PET-OMat-S (machine-learned potential) predicts that Cr₃Te₄ (#148) (fixed Mo₃Te₄ cell) has a bulk modulus of 17 GPa. Experiment gives Cr3Te4 (C2/m) a bulk modulus of 43 GPa (powder, synchrotron XRD in diamond anvil cell to 30 GPa).
EAM (force field) predicts that Cu₁₅Pd (#187) has a bulk modulus of 136 GPa.
PBEsol predicts that FeNbRu₂ (#123) has a bulk modulus of 244 GPa.
HSE06 gives CoCuTa₂ (#139) a bulk modulus of 203 GPa.
MACE-MPA-0 (machine-learned potential) gives Mn2Pb (P-62m) a bulk modulus of 63 GPa.
MACE-MPA-0 (machine-learned potential) predicts that NaAuSe (Cmme) has a bulk modulus of 24 GPa.
MACE-MPA-0 (machine-learned potential) predicts that RuScW (#74) has a bulk modulus of 193 GPa.
HSE06 predicts that WIr4Ag3 (I4/mmm) has a bulk modulus of 219 GPa.